Computed values

LDA run on ScGe2SbS5 (space group P3m1), sheet, 1 layer (remark: doubtful) finished: ionisation energy = 6.58 eV
PBEsol run on LiFe2ZnAs2 (space group Pmma), (110) surface, 3.8 Å film (remark: doubtful) finished: DOS within ~0.2 eV of EF = 1.061 states/eV per atom
LDA run on Nb4GaSe8 (space group F-43m), (001)-oriented surface, slab thickness = 10.4 Å finished: DOS within ~0.2 eV of EF = 0.393 states/eV per atom
PBE run on Ga2NiS4, neutral Ga vacancy defect in a sheet, 28 atoms per supercell (remark: doubtful) finished: WF = 6.17 eV
r²SCAN run on ordered Hf0.5Ti0.5N (space group Pmmn), (010)-oriented surface, slab thickness = 8.7 Å finished: surface energy = 1.65 J m⁻²
PBEsol run on Fe2P-type Pt2Ge, (10-10)-oriented surface, slab thickness = 17.6 Å finished: surface energy = 1.60 J m⁻²
PBE run on body-centered cubic Li finished: DOS within ~0.4 eV of EF = 0.486 states/eV per atom, orientationally averaged unscreened plasma frequency = 6.710 eV, ρ0λ averaged over transport directions = 9.481 10⁻¹⁶ Ω m²; vs experiment: plasma energy 6.4 eV (Drude fit to optical data)
LDA run on Ir2PdNiSi3Ge (space group Pm) finished: volume = 13.8 Å3/atom